Simulation summary

We ran GGA-PBE on Mn7Ni8Sn (space group R-3m, no. 166) and found that its volume is 12.8 Å³ per atom.

We ran GGA-PBEsol on ordered Mg0.5Zn0.5O (space group Pmc2_1, no. 26) (+1.6% uniaxial deformation along [100]) and found that its lattice constant a is 3.325 Å, its lattice constant b is 5.576 Å, its lattice constant c is 5.134 Å, its density is 4.246 g/cm³, its mean distance to the nearest neighbour is 1.972 Å and its shortest distance from O to its first shell of neighbours is 1.967 Å.

We ran GGA-PBEsol on H3HgRb (space group Pm-3m, no. 221) and found that its volume is 13.9 Å³ per atom.

We ran GGA-PBEsol on ordered ZrGe0.5Si0.5S (space group P-4m2, no. 115) (under biaxial strain of -1.6% in the (001) plane) and found that its strain normal to the (001) plane is 1.001 %.

When BrNNaTi (space group R3m, no. 160) is calculated with PET-OMat-S (machine-learned potential) (remark: without LO-TO splitting), the highest zone-center phonon is 401 cm⁻¹.

We ran MACE-MPA-0 (machine-learned potential) on MnRuNiGe (space group F-43m) and found that its lowest optical phonon at the zone centre (negative if imaginary) is 169.8 cm⁻¹.

When GeTi2O6 (space group C222) is calculated with PBE+U, the electron effective mass is 1.39 electron masses.

We ran GGA-PBEsol on Al3AsP2 (space group Cm, no. 8) (lattice fixed to that of Ga3P2As) (remark: doubtful) and found that its electron effective mass is 0.31 electron masses.

When O4TiV (space group I-4m2, no. 119) (Imm2 before geometry optimization) is calculated with DFT-LDA (remark: doubtful: it includes the strain energy of another functional's geometry), the formation energy is -3.06 eV per atom.

We ran GGA-PBEsol on AgCuK4P2 (space group C2/m, no. 12) (under biaxial strain of +0.5% in the (100) plane) and found that its volume is 26.5 Å³ per atom.

We ran rev-vdW-DF2 on Bi2GeTe4 (space group R-3m, no. 166) and found that its lattice constant a is 4.362 Å, its lattice constant c is 41.41 Å, its density is 7.306 g/cm³, its mean distance to the nearest neighbour is 3.050 Å, its shortest distance from Te to its first shell of neighbours is 3.016 Å and its longest distance from Te to its first shell of neighbours is 3.273 Å. In the lab, Bi2GeTe4 (R-3m) shows a = 4.318, c = 41.259 Å (trigonal, XRD) and a density of 7.54 g/cm³ (hexagonal, experimental density).

We ran SevenNet-l3i5 (machine-learned potential) on C3HfTa2 (space group Immm, no. 71) (under biaxial strain of +1.5% in the (001) plane) and found that its energy relative to the unstrained cell is 8.661 meV/atom and its mean in-plane stress, positive in tension is 7.820 GPa.

We ran HSE06@PBE on InGa3O6 (space group Cm) (-0.5% biaxial strain in the (010) plane) and found that its calculated band gap is 3.22 eV. Measurements on In0.5Ga1.5O3 (alloy, monoclinic beta-Ga2O3 type (dominant), C2/m) find a band gap of 4.55 eV (film).

When KNaI2 (space group R-3m) is calculated with r²SCAN, the calculated smallest direct gap is 4.455 eV.

When BBaGaH2O3 (space group P6_3/m, no. 176) is calculated with GGA-PBEsol, the formation energy is -1.78 eV per atom.

We ran SevenNet-0 (machine-learned potential) on post-perovskite CaIrO3 and found that its volume is 11.7 Å³ per atom. In experiments on it, the volume is 11.34 Å³/atom (diffraction).

When Ge2Si5Sn5 (space group Pmm2, no. 25) is calculated with GGA-PBEsol, the formation energy is 0.12 eV per atom.

We ran MS2 on Sr2PbZrO6 (space group Fm-3m) and found that its calculated band gap is 3.01 eV.

When Al is calculated with LDA+SOC, the density of states within about 0.2 eV of the Fermi level is 0.401 states/eV per atom and the mean Fermi velocity is 15.18 10⁵ m/s.

When HfO4Sn (space group Cmmm, no. 65) is calculated with GGA-PBEsol, the lowest optical phonon at the zone centre (negative if imaginary) is 119.2 cm⁻¹, the mean electronic relative permittivity is 4.523 and the long-wavelength refractive index (mean over directions) is 2.127.

When Fe2PtPd (space group Cmmm) (at 2 GPa) is calculated with GGA-PBEsol, the longest distance from Fe to its first shell of neighbours is 2.673 Å and the change in volume is -0.922 %.

We ran revPBE on HP3-S2Si and found that its calculated band gap is 2.88 eV.

When Ge3Si5 (space group Amm2) (+4.5% biaxial strain in the (001) plane) is calculated with LAK, the calculated band gap is 0.43 eV.

When ordered Cd0.25Zn0.75Se (space group Pmm2, no. 25) (+3.6% biaxial strain in (100), no Poisson relaxation) is calculated with HSE06@PBE, the calculated band gap is 1.38 eV. In experiments on Cd0.25Zn0.75Se (alloy, F-43m), the band gap is 2.46 eV (film, 15 K, photoluminescence).

When VBC (space group P-6m2) (+1.2% biaxial strain in the (11-20) plane) is calculated with RPBE, the density of states within about 0.2 eV of the Fermi level is 0.612 states/eV per atom and the mean Fermi velocity is 4.206 10⁵ m/s.

When rock-salt TiN (space group Fm-3m) (at 12 GPa) is calculated with MEAM (force field), the volume is 9.1 Å³ per atom. As measured, TiN (Fm-3m) at ambient pressure has a volume of 9.49 Å³/atom (diffraction).

We ran GGA-PBEsol on GePb (space group P6_3mc, no. 186) (remark: doubtful) and found that its mean Fermi velocity is 4.847 10⁵ m/s.

When GaO7ScSi2 (space group C2, no. 5) is calculated with MACE-MPA-0 (machine-learned potential), the bulk modulus is 152 GPa.

We ran AM05 on rhombohedral BiFeO3 (remark: doubtful: it includes the strain energy of another functional's geometry) and found that its formation energy is -1.17 eV per atom.

We ran GGA-PBEsol on SbBN2 (space group R3m) and found that its lattice constant a is 2.885 Å, its lattice constant c is 17.53 Å, its density is 6.330 g/cm³, its mean distance to the nearest neighbour is 1.727 Å, its shortest distance from B to its first shell of neighbours is 1.532 Å and its longest distance from B to its first shell of neighbours is 1.711 Å.

We ran GGA-PBE on GaN3ScY (space group P3m1, no. 156) and found that its hole mass (harmonic mean over directions) is 0.648 m_e.

When ordered Hf0.5Zr0.5SnO4 (space group P2, no. 3) is calculated with MACE-MPA-0 (machine-learned potential), the shear modulus (Hill average) is 69.69 GPa, the Young's modulus (Hill average) is 181.7 GPa, the Poisson's ratio (Hill average) is 0.304, the longitudinal speed of sound in a polycrystal is 5.926 km/s, the transverse speed of sound in a polycrystal is 3.147 km/s and the elastic Debye temperature is 451.3 K.